2H-SiC (space group P63mc) by HSE06@PBE => computed band gap E_g 3.21 eV; vs experiment: band gap = 3.2 eV (2H)
NbHf3O8 (space group I-42m), -1.5% axial strain along [001] at fixed cross-section by PBEsol (remark: doubtful: the average over energy may be far from the value at the Fermi level itself, and can even change the other way) => DOS within ~0.4 eV of E_F 0.338 states/eV per atom
GeCo (space group Pm-3m), FM state by PBE => maximum local spin moment 0.863 Bohr magnetons
HfAl2PbO6 (space group P4/mmm) by PBE (remark: without LO-TO splitting) => highest Γ-point phonon frequency 830 cm⁻¹
WCu2S2Se2, 2D form, isotropic in-plane strain of +0.8% by PBE (remark: doubtful: the differences between the cells may be largely numerical noise or rounding) => electron effective mass 1.19 m_0
TaW2N3 (space group P-6m2) by PBE (remark: doubtful: it includes the strain energy of another functional's geometry) => heat of formation -0.40 eV atom⁻¹
Ni3Pd3FeMn (space group P4mm) by PBE => V/N 13.1 Å³/atom
bct Sn (space group I4/mmm), input structure in space group I4/mmm by PBEsol => longitudinal acoustic velocity (polycrystalline average) 3.102 km/s, aggregate shear-wave velocity V_S 1.287 km/s, Debye temperature from elastic wave velocities 146.0 K; vs experiment: Sn (I41/amd): transverse speed of sound = 1670 m/s (298 K, rolled); Sn (tetragonal, I41/amd): Debye temperature = 195 K (approximate); Sn (white, I41/amd): longitudinal speed of sound = 3.3 km/s (298 K)
Ag2CO3 (space group P21/m), -0.8% uniaxial strain along [010] by r2SCAN => V/N 12.5 Å³/atom; vs experiment: unstrained Ag2CO3 (P21/m): volume = 12.57 Å³/atom (diffraction)
NaNbO3 (space group R3c) by r2SCAN => aggregate shear-wave velocity V_S 3.392 km/s, Debye temperature from elastic wave velocities 493.6 K
Co3NiNb2 (space group P63/mmc) by PBEsol => heat of formation -0.20 eV atom⁻¹
TaCuAl2 (space group I4/mmm) by TPSS => DOS within ~0.2 eV of E_F 1.081 states/eV per atom, average electron speed at the Fermi level 2.782 10⁵ m/s
Cu2K3Rb3O2 (space group P-4m2) by AM05 => lowest ω_opt(Γ) (< 0 if imaginary) 33.41 cm⁻¹
ZrN (space group P63/mmc) by PBE => theoretical density 6.925 g/cm^3, mean distance to the closest neighbouring atom 2.332 Å, a 3.201 Å, c-axis lattice parameter 5.686 Å, avg. NN distance at the N site (6 neighbors) 2.332 Å; vs experiment: ZrN (rocksalt, Fm-3m): density = 7.3 g/cm³ (X-ray density)
CdHgSnSe4 (space group I-4) by PBEsol => V/N 27.5 Å³/atom
VLiTe2 (space group R-3m) by r2SCAN => DOS within ~0.2 eV of E_F 0.821 states/eV per atom, average electron speed at the Fermi level 1.456 10⁵ m/s, spin polarization near E_F 91.13 %, maximum local spin moment 2.113 Bohr magnetons
Ni3Si (space group Pm-3m) by vdW-DF-C09 => bulk modulus B 230 GPa
BaSrTi2O6 (space group P4/mmm), +1.5% biaxial strain in the (100) plane, other dimensions held by PBE (remark: doubtful) => hole conductivity effective mass (directional harmonic mean) 1.140 m_0
HgSO4 (space group F-43m), at 8 GPa by PET-MAD-S 1.6+D3(BJ) (machine-learned potential) => V/N 22.3 Å³/atom; vs experiment: HgSO4 (Pmn21) at ambient pressure: volume = 12.59 Å³/atom (diffraction)
B2 AlFe, biaxially strained by +1.2% in the (001) plane by CHGNet 0.3.0 (machine-learned potential) => ΔE vs. the undeformed cell 1.570 meV atom⁻¹, mean in-plane stress (negative in compression) 1.524 GPa
BaMnSb2 (space group I4/mmm), +1.2% biaxial strain in the (100) plane by LDA => magnetization M 0.00 μB/atom
NbTaLi2O6 (space group P4/m), at a pressure of 4 GPa by PBEsol => computed band gap E_g 2.05 eV
AlFeBi2O6 (space group R3) by PBEsol (remark: not the ground state) => a 5.474 Å, c-axis lattice parameter 13.56 Å, theoretical density 8.451 g/cm^3, mean distance to the closest neighbouring atom 1.996 Å, shortest center-to-vertex distance in the O coordination polyhedron 1.884 Å, longest center-to-vertex distance in the O coordination polyhedron 1.973 Å
h-BN (space group P63/mmc), biaxially strained by +2.4% in the (0001) plane by GW (G0W0@PBEsol) => computed band gap E_g 4.83 eV; vs experiment: unstrained BN (hexagonal, P63/mmc): band gap = 6.4 eV (approximate)